{"compound": "trigonal As2O8PbTi", "space_group": "P-3", "system": "at the lattice parameters of BaTiAs2O8", "method": "optB86b-vdW", "computed band gap E_g [eV]": 2.61}
{"compound": "Nb8Au", "space_group": "I4/mmm", "system": "+2% biaxial strain in the (001) plane, other dimensions held", "method": "r2SCAN+SOC", "DOS within ~0.2 eV of E_F [states/eV per atom]": 0.892}
{"compound": "FePtNi4", "space_group": "C2/m", "system": "+5.4% shear strain between [001] and [010]", "method": "PET-OMat-S (machine-learned potential)", "elastic strain energy [meV per atom]": 14.02, "σ_shear [GPa]": 7.029}
{"compound": "rhombohedral Al3Se2", "space_group": "R-3m", "method": "MS2", "heat of formation [eV per atom]": -0.30}
{"compound": "rhombohedral Cu3Se2", "space_group": "R32", "method": "DFT-PBEsol", "stiffness matrix element C33 [GPa]": 109.7, "stiffness matrix element C44 [GPa]": 20.71, "Poisson's ratio ν_H in the Hill approximation": 0.377, "longitudinal sound velocity v_l (polycrystalline) [km/s]": 4.027, "polycrystalline transverse sound velocity [km/s]": 1.791, "Debye temperature Θ_D from the average sound velocity [K]": 237.9}
{"compound": "tetragonal GeMg2N4Si", "space_group": "I-4", "method": "DFT-PBEsol", "atomic volume [Å^3/atom]": 11.2}
{"compound": "K5H4F", "space_group": "R-3m", "method": "DFT-HSE06", "computed lowest direct bandgap [eV]": 4.731, "median optical excitation energy [eV]": 8.738}
{"compound": "tetragonal Au6CrHf", "space_group": "P4/mmm", "method": "WC", "remark": "not the ground state", "magnetic moment [μB/atom]": 0.59}
{"compound": "monoclinic C7H5P", "space_group": "Pc", "method": "HSE06+D3", "electron band mass [m₀]": 2.21}
{"compound": "wurtz-kesterite Ag2S4SiZn", "system": "uniaxially strained by +1% along [001]", "method": "PBEsol+D3", "electron band mass [m₀]": 0.20}
{"compound": "monoclinic Co2Cu2Ni", "space_group": "C2/m", "method": "EAM (force field)", "atomic volume [Å^3/atom]": 11.3}
{"compound": "RbMgCrCl6", "space_group": "P312", "system": "on the lattice of RbMgCrBr6", "method": "DFT-HSE06", "remark": "doubtful", "hole eff. mass (directional harmonic avg.) [m₀]": 6.343}
{"compound": "rhombohedral AuF6V", "space_group": "R-3", "system": "uniaxially strained by +1% along [0001]", "method": "GW (G0W0@PBEsol)", "computed lowest direct bandgap [eV]": 2.592}
{"compound": "orthorhombic Co3Fe3Pt2", "space_group": "Pmm2", "method": "DFT-HSE06", "remark": "doubtful: it includes the strain energy of another functional's geometry", "heat of formation [eV per atom]": -0.30}
{"compound": "monoclinic CaO8P2Zr", "space_group": "C2/m", "method": "DFT-r2SCAN", "electron band mass [m₀]": 1.68}
{"compound": "Ruddlesden-Popper O4SnSr2", "space_group": "I4/mmm", "system": "external pressure of 3 GPa", "method": "DFT-HSE06", "computed band gap E_g [eV]": 4.75, "experimental value": "O4SnSr2 (Cmce) at ambient pressure: optical gap 4.6 eV (roughly, at an unstated temperature, by optical absorption)"}
{"compound": "monoclinic Ba2BrFN6", "space_group": "Pm", "method": "DFT-PBEsol", "remark": "doubtful", "hole eff. mass (directional harmonic avg.) [m₀]": 4.392}
{"compound": "trigonal CaO3Zn2", "space_group": "P3m1", "method": "DFT-PBEsol", "min. optical phonon freq. at Γ (imag. as negative) [cm⁻¹]": 53.69}
{"compound": "TaPt5", "space_group": "P-62m", "method": "DFT-PBEsol", "heat of formation [eV per atom]": -0.48}
{"compound": "hexagonal As2Mg6Mn", "space_group": "P-62m", "system": "uniaxially strained by -0.75% along [0001]", "method": "DFT-HSE06", "magnetic moment [μB/atom]": 0.46}
{"compound": "BaLi4Se3", "space_group": "Cmcm", "method": "DFT-r2SCAN", "atomic volume [Å^3/atom]": 21.8}
{"compound": "orthorhombic Ru6Si5Ti", "space_group": "Cmmm", "system": "uniaxially strained by -1% along [010]", "method": "DFT-r2SCAN", "maximum distance from Ru to its first-shell neighbors [Å]": 3.034, "mean lateral strain ε_lat [%]": 0.329}
{"compound": "Cd2STe", "space_group": "R3m", "system": "R3m order with 38% unlike pairs", "method": "DFT-r2SCAN", "total energy with respect to the R3m configuration with 25% unlike-atom pairs [meV per atom]": 0.648}
{"compound": "rhombohedral Fe8MgTi3", "space_group": "R3m", "method": "DFT-r2SCAN", "remark": "doubtful", "magnetic moment [μB/atom]": 1.16}
{"compound": "cubic AgPdSc2", "space_group": "Fm-3m", "method": "AM05", "DOS within ~0.2 eV of E_F [states/eV per atom]": 0.826, "average electron speed at the Fermi level [10⁵ m/s]": 4.567}
{"compound": "monoclinic AlCuTi2", "space_group": "P21/m", "method": "PET-MAD-S 1.6 (machine-learned potential)", "atomic volume [Å^3/atom]": 15.2}
{"compound": "orthorhombic C16H8S3", "space_group": "P212121", "method": "DFT (LDA)", "computed lowest direct bandgap [eV]": 2.777}
{"compound": "tetragonal Al2Zr3", "space_group": "P4/mbm", "system": "external pressure of 10 GPa", "method": "DFT-r2SCAN", "atomic volume [Å^3/atom]": 19.0}
{"compound": "tetragonal MnRu5Si4", "space_group": "P4/mmm", "method": "PET-OMat-S (machine-learned potential)", "remark": "not the ground state", "heat of formation [eV per atom]": -0.53}
{"compound": "rhombohedral ordered SnS0.2Te0.8", "space_group": "R-3m", "system": "external pressure of 2 GPa", "method": "DFT-r2SCAN", "a-axis lattice constant [Å]": 4.375, "c [Å]": 53.22, "theoretical density [g/cm^3]": 6.415, "mean nearest-neighbor separation [Å]": 3.067, "shortest S–neighbor distance in the first coordination shell [Å]": 2.921, "maximum distance from S to its first-shell neighbors [Å]": 2.921}
{"compound": "hexagonal Au2BiSn", "space_group": "P-6m2", "method": "DFT-r2SCAN", "remark": "doubtful: the average over energy may be far from the value at the Fermi level itself, and can even change the other way", "DOS within ~0.2 eV of E_F [states/eV per atom]": 0.395}
{"compound": "Cu3AlGa2Te6", "space_group": "Cm", "system": "Cm order with 40% unlike pairs", "method": "DFT-HSE06", "remark": "doubtful: it includes the strain energy of another functional's geometry", "heat of formation [eV per atom]": -0.38}